First-principles data

BaCu2GeS4 in P3121, +1.6% biaxial strain in the (0001) plane; optB88-vdW; theoretical band gap Eg 1.19 eV [measured: unstrained BaCu2GeS4 (P3121): band gap 2.49 eV (UV-vis diffuse reflectance)]
Tl3VSe4 in I-43m, +4.5% biaxial strain in the (111) plane; HISS; theoretical band gap Eg 2.48 eV
ZrNi2Si2 in I4/mmm; r2SCAN+SOC; theoretical band gap Eg 0.00 eV
Mg2Pb4TeSSe4 in C2/m; DFT-HSE06; theoretical band gap Eg 0.93 eV
Cd3ZnS3Se in R3m; GLLB-SC; theoretical band gap Eg 2.21 eV
In2SnF4 in I4/mmm, on the lattice of In2PbF4; HSEsol+SOC (remark: doubtful: a control may not isolate what it is meant to, or may not be quite as described); theoretical band gap Eg 1.80 eV
ZnCdSSe in Cm; evGW@r2SCAN; theoretical band gap Eg 2.58 eV [measured: Cd0.5Zn0.5S0.5Se0.5 (wurtzite, P63mc): band gap 2.45 eV (film, 300 K, optical transmission)]
MgCd4O5 in I4/m; DFT (LDA); theoretical band gap Eg 0.00 eV